Calculated properties

* triclinic thallium antimony disulfide: HSE06 calculated band-gap energy 1.9 eV; vs observed: band gap 1.56 eV (300 K, indirect, reflectivity)
* C18H14Cl2CoN2 (space group P2/c): HSE06 calculated band-gap energy 3.6 eV
* NbPt8Zn2 (space group C2/m): r2SCAN calculated band-gap energy 0.0 eV
* Cu3Au2 (space group C2/m): r2SCAN calculated band-gap energy 0.0 eV
* Sr2CdNpO6 (space group P21/c): HSE06 calculated band-gap energy 3.8 eV
* C32H32N2O2 (space group P-1): HSE06 calculated band-gap energy 2.0 eV
* perovskite gadolinium orthochromite: HSE06 calculated band-gap energy 4.4 eV; vs observed: optical gap 3.21 eV (from a Tauc plot for a direct gap, at an unstated temperature, by diffuse reflectance, on a powder)
* CaAl2Si2-type BaCd2As2 (space group P-3m1): HSE06 calculated band-gap energy 1.0 eV; vs observed: band gap 0.73 eV (powder, photoluminescence)
* Cs2ThI2Br4 (space group I4/mmm): r²SCAN+rVV10 calculated band-gap energy 3.9 eV
* RbKSc2S4 (space group P-6m2): HSE06 calculated band-gap energy 2.8 eV
* KMnICl2 (space group P21/m): HSE06 calculated band-gap energy 5.1 eV
* NpO2(IO3)2 (space group P21/c): HSE06 calculated band-gap energy 3.4 eV
* CeTeCl (space group Pnma): HSE06 calculated band-gap energy 1.4 eV
* zinc orthosilicate (space group R-3): HSE06 calculated band-gap energy 4.8 eV; vs observed: band gap 5.4 eV (willemite)
* Er2RuIn (space group P4/mmm): r2SCAN (remark: 4f levels left out) calculated band-gap energy 0.0 eV
* K2Cu3US5 (space group Cmcm): HSE06 calculated band-gap energy 0.0 eV